{"compound": "MnP-type platinum silicide", "system": "(001) biaxial strain, ε = +2%", "method": "PBEsol", "mean atomic volume [Å³/atom]": 15, "experimental value": "unstrained PtSi (Pnma): volume 14.79 Å³/atom (diffraction)"}
{"compound": "orthorhombic Mo2Ti2CN", "space_group": "Imm2, no. 44", "method": "PBEsol", "mean atomic volume [Å³/atom]": 12}
{"compound": "orthorhombic ordered Ti0.5Hf0.5Si2", "space_group": "F222, no. 22", "method": "PBE", "mean atomic volume [Å³/atom]": 15}
{"compound": "CoNi5Al6", "space_group": "P2/m", "system": "-1.6% biaxial strain in the (001) plane", "method": "MACE-MPA-0 (machine-learned potential)", "mean atomic volume [Å³/atom]": 12}
{"compound": "orthorhombic ordered Sc0.75In0.25N", "space_group": "Cmmm, no. 65", "method": "SevenNet-l3i5 (machine-learned potential)", "mean atomic volume [Å³/atom]": 12}
{"compound": "trigonal VNbN2", "space_group": "P3m1, no. 156", "system": "+2% strain applied along the [1-100] axis", "method": "PBE", "mean atomic volume [Å³/atom]": 12}
{"compound": "Sc2InN3", "space_group": "P-3m1", "method": "LDA", "mean atomic volume [Å³/atom]": 11}
{"compound": "orthorhombic BiK2SbF12", "space_group": "Cmmm, no. 65", "system": "+1.5% strain applied along the [100] axis", "method": "PET-OMAD-S (machine-learned potential)", "mean atomic volume [Å³/atom]": 18}
{"compound": "tetragonal GaNaTe2", "space_group": "I4/mcm, no. 140", "method": "LDA", "mean atomic volume [Å³/atom]": 27}
{"compound": "antifluorite dimagnesium carbide", "method": "r²SCAN", "mean atomic volume [Å³/atom]": 13}
{"compound": "orthorhombic Al6NbTi", "space_group": "Cmmm, no. 65", "system": "-1.5% strain applied along the [100] axis", "method": "optB88-vdW", "mean atomic volume [Å³/atom]": 16}
{"compound": "trigonal Mg2SrAs2", "space_group": "P-3m1, no. 164", "method": "r²SCAN", "mean atomic volume [Å³/atom]": 25}
{"compound": "rhombohedral Cu2AgPt", "space_group": "R-3m, no. 166", "system": "+0.8% strain applied along the [0001] axis", "method": "PBE", "mean atomic volume [Å³/atom]": 15}
{"compound": "post-perovskite gallium oxide", "method": "MACE-MPA-0+D3(BJ) (machine-learned potential)", "mean atomic volume [Å³/atom]": 9, "experimental value": "Ga2O3 (C2/m): volume 10.44 Å³/atom (273 K, diffraction)"}
{"compound": "B2 RuSc", "system": "-3.6% strain applied along the [001] axis", "method": "PBE", "mean atomic volume [Å³/atom]": 16, "experimental value": "unstrained RuSc (Pm-3m): volume 16.43 Å³/atom (diffraction)"}
{"compound": "In3NSb2", "space_group": "Immm", "method": "SCAN", "mean atomic volume [Å³/atom]": 23}
{"compound": "orthorhombic MnV3", "space_group": "Cmmm, no. 65", "system": "+2.4% strain applied along the [001] axis", "method": "PET-OMAD-S (machine-learned potential)", "mean atomic volume [Å³/atom]": 12}
{"compound": "orthorhombic Ru2LaKO6", "space_group": "Amm2, no. 38", "system": "(001) biaxial strain, ε = +4.5%", "method": "MACE-MPA-0+D3(BJ) (machine-learned potential)", "mean atomic volume [Å³/atom]": 13}
{"compound": "tetragonal potassium manganese fluoride", "space_group": "P4/mmm, no. 123", "method": "PBEsol", "mean atomic volume [Å³/atom]": 15, "experimental value": "KMnF3 (Pm-3m): volume 14.66 Å³/atom (190 K, diffraction)"}
{"compound": "CuAu-ordered Ga0.5Al0.5As", "space_group": "P-4m2, no. 115", "method": "LDA", "mean atomic volume [Å³/atom]": 22}
{"compound": "orthorhombic Sn2Cu2AgNi3", "space_group": "Pmm2, no. 25", "system": "(001) biaxial strain, ε = +3.6%", "method": "PBE", "mean atomic volume [Å³/atom]": 15}
{"compound": "orthorhombic Al3B3N5P", "space_group": "Amm2, no. 38", "method": "rev-vdW-DF2", "mean atomic volume [Å³/atom]": 12}
{"compound": "monoclinic silica", "space_group": "C2/c, no. 15", "system": "(001) biaxial strain, ε = -2.25%", "method": "PBEsol", "mean atomic volume [Å³/atom]": 12, "experimental value": "unstrained SiO2 (C2/c): volume 17.22 Å³/atom (diffraction)"}
{"compound": "monoclinic ordered Ga1.5Al0.5O3", "space_group": "Cm, no. 8", "system": "-1.6% strain applied along the [010] axis", "method": "GFN1-xTB (tight binding)", "mean atomic volume [Å³/atom]": 11}